[r2SCAN] monoclinic Nb10Zn2C7 (Pm): average volume per atom = 13.1 Å³/atom
[r2SCAN+rVV10] cubic sodium molybdate (Fd-3m): average volume per atom = 13.1 Å³/atom [experiment: volume = 13.50 Å³/atom (298 K, diffraction)]
[r2SCAN] orthorhombic Sc5Sb4Se (Immm): average volume per atom = 24.4 Å³/atom
[r2SCAN] Ca2Sc8Pt9 (R-3m): average volume per atom = 19.1 Å³/atom
[r2SCAN] La4N3F (Cmmm): average volume per atom = 18.3 Å³/atom
[HSE06] Sr3(CN2)2Te (Pnnm): average volume per atom = 20.9 Å³/atom
[HSE06] triclinic AuSi7(P2O7)8 (P-1): average volume per atom = 11.8 Å³/atom
[r2SCAN+D4] Pt2Te (P-3m1): average volume per atom = 20.9 Å³/atom